First-principles data

Within RS-DDH, a neutral cadmium-on-magnesium antisite (Cd_Mg) (site 1 of 3) in Mg6CdZnS8 in P4/mmm, #123 (32-atom supercell) is found to have a computed largest gap near EF of 1.472 eV and a computed HOMO-LUMO energy gap ΔEHL of 1.472 eV.

Ga2Al2P3Sb in Pm was studied in GW (G₀W₀@r²SCAN), where its computed largest gap near EF equals 1.057 eV and its computed HOMO-LUMO energy gap ΔEHL equals 1.057 eV.

Within hybrid DFT (HSE06), arsenic incorporated on the carbon sublattice (As_C) in BaNCOI in Pnma, #62 (1 out of 8) is found to have a computed largest gap near EF of 1.705 eV, a computed HOMO-LUMO energy gap ΔEHL of 1.507 eV, a total magnetic moment per cell of 1 μ_B and a largest local spin magnetic moment μ_spin of 0.382 μ_B.

Hf3ZrS7Se in P3m1 was studied in vdW-DF-cx, where its computed largest gap near EF equals 0.549 eV and its computed HOMO-LUMO energy gap ΔEHL equals 0.549 eV.

Sulfur incorporated on the oxygen sublattice (S_O) in Eu2OI2 in Ibam, #72 (1 out of 6) was studied in r²SCANh, where its computed largest gap near EF equals 0.796 eV, its computed HOMO-LUMO energy gap ΔEHL equals 0.796 eV, its total magnetic moment per cell equals 84 μ_B and its largest local spin magnetic moment μ_spin equals 6.801 μ_B.

Chlorine incorporated on the oxygen sublattice (Cl_O) in Cs3TeO3F3 in R3, #146 (1 out of 9) was studied in DD-PBE0 (remark: doubtful), where its computed largest gap near EF equals 3.625 eV.

Pb2AlTaO6 in Fm-3m, #225 was studied in CAM-B3LYP, where its computed largest gap near EF equals 6.664 eV and its computed HOMO-LUMO energy gap ΔEHL equals 6.664 eV.

K2GeF6 (potassium hexafluorogermanate) in P-3m1, #164 was studied in HSE06@PBE, where its computed largest gap near EF equals 8.542 eV and its computed HOMO-LUMO energy gap ΔEHL equals 8.542 eV.

KTaO3 in R-3 was studied in DFT (r2SCAN), where its computed largest gap near EF equals 5.084 eV and its computed HOMO-LUMO energy gap ΔEHL equals 5.084 eV. Experimentally, KTaO3 (Pm-3m) has a band gap of 3.5 eV (n-type).

Within hybrid DFT (HSE06), a neutral bromine vacancy (V_Br) in TlGeF2Br in P-1, #2 (30-atom supercell) is found to have a computed largest gap near EF of 2.254 eV, a computed HOMO-LUMO energy gap ΔEHL of 1.232 eV, a total magnetic moment per cell of 1 μ_B and a largest local spin magnetic moment μ_spin of 0.119 μ_B.

Mercury incorporated on the copper sublattice (Hg_Cu) in YCuO3 in Pbcm, #57 (1 out of 8) was studied in DD-r²SCANH, where its computed largest gap near EF equals 1.836 eV, its computed HOMO-LUMO energy gap ΔEHL equals 1.836 eV, its total magnetic moment per cell equals 1 μ_B and its largest local spin magnetic moment μ_spin equals 0.250 μ_B.

Rhenium incorporated on the indium sublattice (Re_In) in tetragonal silver indium sulfide (1 out of 8) was studied in hybrid DFT (HSE06), where its computed largest gap near EF equals 0.955 eV and its computed HOMO-LUMO energy gap ΔEHL equals 0.505 eV. Measurements on undoped AgInS2 (chalcopyrite, I-42d) find a band gap of 1.87 eV (300 K).

Within hybrid DFT (HSE06), InAl5N4As2 in R3, #146 is found to have a computed largest gap near EF of 1.395 eV and a computed HOMO-LUMO energy gap ΔEHL of 1.395 eV.

As substituting for S (site 3 of 3) in La3NiAlS7 in P63 (1 in 28) was studied in optB88-vdW (remark: not the ground state; doubtful: the moment doesn't fit the electron count, so bands are partly filled on this k-mesh), where its computed largest gap near EF equals 0.209 eV and its computed HOMO-LUMO energy gap ΔEHL equals 0.000 eV.

FrRb2Au3 in P4/mmm was studied in DFT (r2SCAN), where its computed largest gap near EF equals 0.760 eV and its computed HOMO-LUMO energy gap ΔEHL equals 0.760 eV.

Within DD-PBE0, oxygen incorporated on the sulfur sublattice (O_S) (site 2 of 3) in InPS3Se in P1, #1 (1 out of 18) is found to have a computed largest gap near EF of 3.447 eV and a computed HOMO-LUMO energy gap ΔEHL of 3.447 eV.

A neutral Cu vacancy in a sheet of Cu2CrS4 (28-atom cell) was studied in N12-SX (remark: doubtful), where its computed largest gap near EF equals 0.672 eV, its computed HOMO-LUMO energy gap ΔEHL equals 0.672 eV and its total magnetic moment per cell equals 1 μ_B.

Hydrogen incorporated on the oxygen sublattice (H_O) in AuOCl (gold oxychloride) in R-3, #148 (1 out of 12) was studied in r²SCAN+D3(BJ) (remark: doubtful), where its computed largest gap near EF equals 0.461 eV.

α-zinc orthovanadate was studied in LDA+U, where its computed largest gap near EF equals 2.922 eV and its computed HOMO-LUMO energy gap ΔEHL equals 2.922 eV. In the lab, it shows a band gap of 2.96 eV (powder, UV-vis absorption edge with integrating sphere).

TeAsI in C2/m, #12 was studied in GW (G₀W₀@PBEsol), where its computed largest gap near EF equals 0.875 eV and its computed HOMO-LUMO energy gap ΔEHL equals 0.875 eV.

Calcium incorporated on the barium sublattice (Ca_Ba) in cubic barium fluoride (1 out of 8) was studied in HISS, where its computed largest gap near EF equals 9.262 eV and its computed HOMO-LUMO energy gap ΔEHL equals 9.262 eV. Experimentally, undoped BaF2 (Fm-3m) has a band gap of 10.6 eV (probably a direct gap, at 298 K, by two-photon absorption).

Ga4Al2N5P in R3 was studied in GW (G₀W₀@r²SCAN), where its computed largest gap near EF equals 3.278 eV and its computed HOMO-LUMO energy gap ΔEHL equals 3.278 eV.

A neutral tin interstitial (Sn_i) in TlSnCl3 (thallium tin trichloride) in P-1, #2 (30-atom supercell) was studied in HISS, where its computed largest gap near EF equals 1.937 eV and its computed HOMO-LUMO energy gap ΔEHL equals 1.937 eV.

Ga7As6Sb in Cm was studied in hybrid DFT (HSE06), where its computed largest gap near EF equals 0.439 eV and its computed HOMO-LUMO energy gap ΔEHL equals 0.439 eV.